Calculated properties

InGa2Al3P6 (Pm) / GLLB-SC / calculated E<sub>g</sub>: 2.61 eV
ordered W<sub>0.5</sub>Mo<sub>0.5</sub>SSe (#187), +3% (0001) biaxial strain, out-of-plane dimension fixed / PBE+D3(BJ) (remark: without LO-TO splitting) / highest phonon wavenumber at q = 0 (without LO–TO splitting): 438 cm^-1
MnS (Cmc21), -2.25% uniaxial strain along [100], other dimensions held / GGA-PBE / highest spin moment of any atom: 3.997 μB / E(ε) − E(0): 2.868 meV/atom / stress along the uniaxial loading direction (positive for tension): -1.801 GPa [observed: unstrained MnS (α, Fm-3m): ordered moment = 5 μB (for Mn, 4.2 K)]
GeTi3O8 (R3m), +3.6% biaxial strain in the (0001) plane / rigid-ion Morse (force field) / E(ε) − E(0): 28.50 meV/atom / average in-plane stress (σ<sub>xx</sub> + σ<sub>yy</sub>)/2 (tensile > 0): 5.516 GPa
NaCoO2 (Pmmn), +2% uniaxial strain along [001] / GGA-PBE / a: 2.836 Å / lattice constant b: 4.782 Å / c: 6.355 Å / ρ: 4.389 g/cm³ / mean NN distance: 2.006 Å / minimum distance from Co to its nearest neighbors: 1.887 Å
NaCuSe (#129) / PET-OMat-S (machine-learned potential) / E<sub>f</sub>: -0.60 eV atom⁻¹
Sn<sub>5</sub>Zn<sub>3</sub>O<sub>8</sub> (#99) / rev-vdW-DF2 / E<sub>f</sub>: -1.33 eV atom⁻¹
Ga<sub>2</sub>AlSb<sub>3</sub> (#12), -2% (001) biaxial strain / r²SCAN+D4 / D(E) averaged from about 0.2 eV below to about 0.2 eV above E<sub>F</sub>: 0.344 states/eV per atom
cubic perovskite KMgF3 (Pm-3m), +3.6% biaxial strain in the (001) plane / PET-OMAD-S (machine-learned potential) / average volume per atom: 13.4 Å3/atom [observed: unstrained KMgF3 (Pm-3m): volume = 12.67 Å³/atom (diffraction)]
TiTaAlC (#164), P-3m1 site ordering, fraction of unlike pairs = 0% / RPBE / calculated E<sub>g</sub>: 0.00 eV
ordered Sc<sub>2</sub>Hf<sub>0.5</sub>Zr<sub>0.5</sub>O<sub>5</sub> (#38) / GGA-PBEsol / a: 10.46 Å / lattice constant b: 3.921 Å / c: 10.40 Å / ρ: 4.748 g/cm³ / mean NN distance: 2.036 Å / minimum distance from Sc to its nearest neighbors: 2.012 Å
L10 PtPd (#123), +1.5% (001) biaxial strain / LDA / calculated E<sub>g</sub>: 0.00 eV
niobium iron antimonide half-Heusler / SevenNet-l3i5 (machine-learned potential) / Hill-averaged shear modulus G<sub>H</sub>: 63.95 GPa / VRH Young's modulus: 170.8 GPa / single-crystal elastic constant C11: 282.6 GPa / single-crystal elastic constant C12: 118.3 GPa / single-crystal elastic constant C44: 54.05 GPa / Voigt-Reuss-Hill Poisson ratio ν<sub>VRH</sub>: 0.336
AgZn (#187) / GGA-PBEsol / longitudinal wave velocity of the polycrystalline aggregate: 4.090 km s⁻¹ / aggregate shear-wave velocity V<sub>S</sub>: 1.951 km s⁻¹ / Debye temperature Θ<sub>D</sub> from the average sound velocity: 262.6 K [observed: AgZn (Pm-3m): Debye temperature = 217.1 K (polycrystal, calorimetric, adiabatic calorimetry)]
Hf<sub>2</sub>PtNiSn<sub>2</sub> (#160) / MACE-MPA-0 (machine-learned potential) / average volume per atom: 20.3 Å3/atom
Al<sub>3</sub>V<sub>3</sub>N<sub>8</sub> (#174) / LDA / K<sub>0</sub>: 175 GPa
Ga<sub>6</sub>Se<sub>7</sub> (#11) / LDA / average volume per atom: 20.7 Å3/atom
CaTiO<sub>3</sub> (calcium titanium trioxide) (#99) / GGA-PBE / calculated E<sub>g</sub>: 2.35 eV [observed: CaTiO3 (perovskite): band gap = 3.5 eV (approximate value)]
MgTiSc2 (Pmm2), at 8 GPa / GGA-PBEsol / a: 2.921 Å / lattice constant b: 4.765 Å / c: 5.464 Å / ρ: 3.539 g/cm³ / mean NN distance: 2.921 Å
ordered PbZr<sub>0.6</sub>Ti<sub>0.4</sub>O<sub>3</sub> (#8), -1% uniaxial deformation along [100] / r²SCAN+rVV10 / calculated E<sub>g</sub>: 3.08 eV
HfMoTe<sub>4</sub> (#187) / GGA-PBEsol / D(E) averaged from about 0.2 eV below to about 0.2 eV above E<sub>F</sub>: 0.304 states/eV per atom
rhombohedral MnBi<sub>2</sub>Se<sub>4</sub> / LDA (VWN)+U / magnetic moment: 0.71 μB per atom
trigonal Se (P3121), -1% uniaxial strain along [11-20] / PBE+D3+SOC (remark: doubtful: it relaxed to a cell whose proportions differ from the given one's by over 8%) / average volume per atom: 24.8 Å3/atom [observed: unstrained Se (P3121): volume = 27.26 Å³/atom (diffraction)]
ordered Mg<sub>0.5</sub>Cd<sub>0.5</sub>Se (#156) / GGA-PBEsol (remark: doubtful) / mean electronic dielectric constant ε<sub>∞</sub>: 5.942 / long-wavelength index of refraction (isotropic average): 2.438
NaCdAsO<sub>4</sub> (#62) / LDA / calculated smallest valence-to-conduction band gap at the same k-point: 1.966 eV
SnF<sub>2</sub> (tin difluoride) (#92), +1.6% uniaxial deformation along [100] / HSE / calculated smallest valence-to-conduction band gap at the same k-point: 4.959 eV
WTaAl2 (P3m1) / LDA / D(E) averaged from about 0.4 eV below to about 0.4 eV above E<sub>F</sub>: 0.698 states/eV per atom
Ag2Se (Fm-3m), -1.2% biaxial strain in the (001) plane / GGA-PBE / average volume per atom: 22.2 Å3/atom [observed: unstrained Ag2Se (P212121): volume = 19.86 Å³/atom (290 K, diffraction)]
TiTaSiGe (Pmmm), -2% uniaxial strain along [100] / PET-OMAD-S (machine-learned potential) / E(ε) − E(0): 2.297 meV/atom / stress along the uniaxial loading direction (positive for tension): -2.358 GPa
InGa<sub>2</sub>P<sub>3</sub> (#8), +2.25% uniaxial deformation along [100] / GW (G₀W₀@PBE) / calculated E<sub>g</sub>: 1.76 eV
Nb<sub>2</sub>Si<sub>3</sub>C<sub>5</sub> (#160) / LDA / average volume per atom: 11.6 Å3/atom
PbSrHf<sub>2</sub>O<sub>6</sub> (#123) / SevenNet-0 (machine-learned potential) / lowest optical-branch frequency at the BZ center (negative for an imaginary mode): -145.6 cm^-1